{"compound": "monoclinic Ni2NbPO7", "space_group": "Cm, monoclinic", "method": "GGA-PBEsol", "remark": "not the ground state", "energy of formation [eV per atom]": -1.8}
{"compound": "monoclinic Li2LaLuTe4", "space_group": "P2/m, monoclinic", "method": "r²SCAN", "lowest optical phonon at the zone centre (negative if imaginary) [cm⁻¹]": 43.72, "mean electronic relative permittivity": 7.305, "long-wavelength refractive index (mean over directions)": 2.703}
{"compound": "tetragonal Y2ScInN4", "space_group": "I4/mmm, tetragonal", "method": "PET-OMAD-S (machine-learned potential)", "energy of formation [eV per atom]": -1.4}
{"compound": "lithium niobate-type MgTiO3", "system": "under uniaxial strain of -0.5% in the [0001] direction", "method": "GGA-PBEsol", "energy relative to the unstrained cell [meV/atom]": 0.216, "uniaxial stress, positive in tension [GPa]": -1.119}
{"compound": "hexagonal Hf2Ti2Al3", "space_group": "P6/mmm, hexagonal", "method": "GGA-PBEsol", "bulk modulus [GPa]": 122}
{"compound": "marcasite FeTe2", "system": "under 4.5 GPa pressure", "method": "r²SCAN", "lattice constant a [Å]": 5.169, "lattice constant b [Å]": 6.159, "lattice constant c [Å]": 3.822, "density [g/cm³]": 8.489, "mean distance to the nearest neighbour [Å]": 2.514, "shortest distance from Te to its first shell of neighbours [Å]": 2.514, "expt.": "FeTe2 (Pnnm): a = 5.29, b = 6.27, c = 3.86 Å (on the paper's own axes); FeTe2 (frohbergite, Pnnm) at ambient pressure: density = 8.094 g/cm³ (X-ray)"}
{"compound": "trigonal W2TiMoS8", "space_group": "P3m1, trigonal", "method": "vdW-DF-cx", "remark": "doubtful: it includes the strain energy of another functional's geometry", "energy of formation [eV per atom]": -1.1}
{"compound": "trigonal WRe2S5Te", "space_group": "P3m1, trigonal", "system": "with the lattice vectors of WTa2S5Te", "method": "r2SCAN+D3(BJ)", "density of states within about 0.2 eV of the Fermi level [states/eV per atom]": 0.548}